GGA-PBEsol run on LaPt2Ge (Cmcm) finished: calculated band gap = 0.00 eV
GGA-PBEsol run on Pb2AuI7(100) surface (P-1), 17.3 Å film finished: calculated band gap = 0.89 eV
GGA-PBEsol run on NiCu6Zn (P4/mmm) finished: calculated band gap = 0.00 eV
r²SCAN run on Zr4N5(100) surface (I4/m), 7.2 Å film finished: calculated band gap = 0.00 eV
GGA-PBEsol run on Mg4AlSn (P4/mmm), (101) surface, 15.4 Å film finished: calculated band gap = 0.00 eV
GGA-PBEsol run on KUO3 (Pm-3m) finished: calculated band gap = 0.28 eV
HSE06 run on α-TeO2(100) surface (P4_12_12), 9.7 Å film finished: calculated band gap = 4.05 eV [experimental value: bulk TeO2 (P41212): band gap = 3.58 eV (powder, 295 K, diffuse reflectance)]
GGA-PBEsol run on MnPd3Zn4 (P4/mmm) finished: calculated band gap = 0.00 eV